Compound; Space group; Method; Remark; Bulk modulus B [GPa]; experiment
ordered Ta₀.₅Nb₀.₅Ni; #74; MACE-MPA-0 (machine-learned potential); -; 152; -
Rh₃Ru₁₁; #156; MACE-MPA-0 (machine-learned potential); -; 336; -
Al₇Nb₆; #166; SevenNet-l3i5 (machine-learned potential); -; 155; -
Ni₂Y₂Se; #166; PET-OMat-S (machine-learned potential); -; 80; -
ordered Ba₀.₅Sr₀.₅Ag₄Zn; #187; MACE-MPA-0 (machine-learned potential); -; 50; -
Sc₃AsS₂; #12; DFT-r2SCAN; -; 99; -
SnIn₂Ni₆Sb; #187; PET-OMat-S (machine-learned potential); -; 122; -
TiAuTl; F-43m; HISS; -; 122; -
C40 TaSi₂; -; PET-OMat-S (machine-learned potential); -; 180; bulk modulus = 192.5 GPa (295 K, resonant ultrasound spectroscopy)
GaRhFeZr; #216; MACE-MPA-0 (machine-learned potential); -; 162; -
Rb4Hg2O; C2/m; DFT-PBEsol; -; 10; -
SnFrTe₃; #2; DFT-PBEsol; doubtful: it relaxed to a cell whose proportions differ from the given one's by over 8%; 11; -
Ni₂Cu₄Sc₂Ge; #12; SevenNet-0 (machine-learned potential); -; 117; -
ordered Mg₀.₂₅Zn₀.₅Hg₀.₂₅S₀.₂₅Se₀.₇₅; #6; DFT-PBEsol; -; 59; -
Al₆Ga₂Co; #189; DFT-PBEsol; -; 89; -
ordered Zn₀.₂Cd₀.₈S₀.₄Te₀.₆; #8; PET-OMat-S (machine-learned potential); -; 41; -